First-principles data

With B3LYP, we obtain for LiAlSi2O6 in C2/c a V/N of 10 Å³ per atom. As measured, it has a volume of 9.71 Å³/atom (54 K, diffraction).

With MS2, we obtain for Tb4GaSbS9 in #41 a formation enthalpy of -1.7 eV per atom.

With BLYP, we obtain for Na2CdSnS4 in C2 a theoretical band-gap energy of 1.7 eV.

Calculations on bixbyite-type thulium sesquisulfide with DFT-PBE yield a formation enthalpy of -2.1 eV per atom.

With RPBE, we obtain for L12 ZrRh3 in #221 an elastic tensor component C33 of 298 GPa, an elastic tensor component C44 of 134 GPa and an elastic tensor component C66 of 134 GPa.

Calculations on RbClO3 in R3m with RPBE (remark: it relaxed far from the starting structure) yield a V/N of 23 Å³ per atom. Experiment gives it a volume of 17.51 Å³/atom (diffraction).

Calculations on BaIn2O4 in P21/c with r2SCAN+D4 yield a V/N of 15 Å³ per atom. When BaIn2O4 (P21/c) is measured, the volume is 14.68 Å³/atom (diffraction).

With revPBE, we obtain for niter (nitrate of potash) an ion-clamped dielectric constant of 1.93.

Calculations on Sr-åkermanite (distrontium magnesium disilicate) in #113 with revTPSS yield an a of 8.048 angstrom and a c-axis lattice parameter of 5.177 angstrom. As measured, it has a = 8.011, c = 5.164 Å (293 K, diffraction).

Calculations on Na2Ti6O13 (disodium hexatitanate) in #12 with DFT (LDA) yield an a of 14.839 angstrom, a lattice parameter b of 3.691 angstrom, a c-axis lattice parameter of 9.084 angstrom and a β of 98.41 deg.

With PBE+D3, we obtain for CaB4O7 (calcium tetraborate) in #14 an a of 7.822 angstrom, a lattice parameter b of 9.914 angstrom, a c-axis lattice parameter of 14.454 angstrom and a β of 121.35 deg.

Calculations on A-type Pr2O3 in P-3m1 (on the r2SCAN structure) with mBJ (remark: 4f levels left out) yield a theoretical smallest valence-to-conduction band separation at the same k-point of 5.44 eV.